First-principles data

At the PET-MAD-S 1.6 (machine-learned potential) level, GeBi₂S₂Te₂ in Imm2 shows a volume of 30 Å³ per atom.

According to HSE, Ag₂AlGaO₄ in R3̄m (superlattice with 1/1 periodicity) has a volume of 12 Å³ per atom.

According to r²SCAN, Sr2Pd4ZnGe3 in P-4m2 has a volume of 20 Å³ per atom.

According to rigid-ion Morse (force field), SrCaGe2O6 in P4/mmm (1 + 1 superlattice) has a volume of 11 Å³ per atom.

According to GGA-PBEsol, BaHI in P4/nmm has a volume of 27 Å³ per atom. When it is measured, the volume is 30.56 Å³/atom (diffraction).

At the rev-vdW-DF2 level, ReTe₂ in P6₃/mmc shows a volume of 26 Å³ per atom.

According to GGA-PBEsol, BaSiGe in P2/m (superlattice with 1/1 periodicity) has a volume of 26 Å³ per atom.

According to r²SCAN, Au₃GaTe₂Se₂ in Cm (superlattice with 2/2 periodicity) has a volume of 27 Å³ per atom.